First-principles data

Task: estimate the r²SCAN+U+rVV10 result for TiVO4(OH) in Pnma, No. 62.
Answer: calculated band gap 2.70 eV

Task: estimate the G0W0@r²SCAN result for Li7Ag2As3 in Cc, No. 9 (start: r²SCAN).
Answer: least direct gap by G0W0 from r2SCAN 1.39 eV and excess of the least direct gap over the band gap by G0W0 from r2SCAN 0.00 eV

Q: What does r2SCAN give for LuNi4Ag in F-43m, No. 216?
A: The net moment is 0.23 μB per atom.

Q: What does r2SCAN give for PdZr8As4Te8 in R-3m, No. 166?
A: The calculated band gap is 0.00 eV.

Task: estimate the r2SCAN result for MAX-phase Mn2GaC.
Answer: energy of formation -0.17 eV per atom

Task: estimate the HSE06+D3 result for Cd4Se3S in Pmn21.
Answer: energy of formation -0.70 eV per atom

Q: What does r2SCAN give for La4Cu2Te3 in Cmc21, No. 36?
A: The density is 6.57 g/cm³, the energy above competing phases is 15 meV/atom, the cohesive energy is 4.64 eV/atom and the states at Fermi level is 0.55 per eV per atom.

Task: estimate the HSE06 result for Ge3Se5F2 in P-1, No. 2.
Answer: calculated band gap 2.31 eV

Task: estimate the r2SCAN result for B3AsP2 in Cmc21, No. 36.
Answer: density 3.81 g/cm³, energy above competing phases 25 meV/atom and cohesive energy 5.03 eV/atom

Q: What does r2SCAN give for CsTi2Ir8Sb2 in P4/mmm, No. 123?
A: The elongation of the equilibrium shape is 1, the flatness of the equilibrium shape is 6.44, the share of the equilibrium shape on its main form of face is 75 %, the mean surface energy of the equilibrium shape is 0.59 J/m², the formation energy of a 5 nm particle is -0.414 eV per atom and the sphericity of the equilibrium shape is 0.56.

Q: What does r2SCAN give for La2IrI2 in R-3m, No. 166?
A: The net moment is 0.00 μB per atom.

Task: estimate the r2SCAN result for a (311) slab of NaTi4S8 in F-43m, No. 216.
Answer: surface energy 0.39 J/m²

Q: What does r²SCAN+U+rVV10 give for a (100) slab of Cu3O4 in C2/m, No. 12?
A: The ionization potential is 7.04 eV.

Q: What does r²SCAN+U give for a (021) slab of BeV2O4 in P21/c, No. 14?
A: The surface energy is 1.77 J/m².

Task: estimate the r²SCAN+rVV10 result for Mg4Zn4P12ON24 in R3m, No. 160.
Answer: density 3.46 g/cm³, energy above competing phases 38 meV/atom and cohesive energy 4.71 eV/atom

Q: What does an estimate of Ce³⁺'s light (PBEsol ΔSCF and a learned potential's force constants, scaled to measurement) give for BaMg2GaAlN4 in P2/m, No. 10?
A: The estimated energy of Ce³⁺'s 5d-4f emission is 2.32 eV.

Task: estimate the r²SCAN+rVV10 result for BeAl2SiO6 in Pnma, No. 62.
Answer: volume 8.0 Å³ per atom

Q: What does r²SCAN+rVV10 give for Zn11SnTe8Se4 in P1, No. 1?
A: The bulk modulus is 50 GPa.

Task: estimate the r2SCAN result for CoGa3(BO3)4 in R-3, No. 148.
Answer: bulk modulus 221 GPa

Task: estimate the r2SCAN result for the (11-1) surface of Bi8In3IrTa3SbO28 in P1 (remark: may be polar).
Answer: surface energy 0.94 J/m²

Task: estimate the HSE06 with independent particles, at 1550 nm result for Hf2ZrSe6 in P-3m1, No. 164 (wavelength: 1550).
Answer: refractive index at 1550 nm, if that lies below the direct gap, on HSE06's bands 3.05 and birefringence at 1550 nm, if that lies below the direct gap, on HSE06's bands 0.506

Q: What does r²SCAN+rVV10 give for GdGe15Te31I in P1, No. 1?
A: The shear modulus is 11 GPa and the Young's modulus is 27 GPa.

Q: What does r2SCAN give for SrBiSbO6 in P312?
A: The volume is 15.3 Å³ per atom.

Q: What does r2SCAN give for a (100) slab of CsBaLa32As30 in P422, No. 89?
A: The surface energy is 0.71 J/m².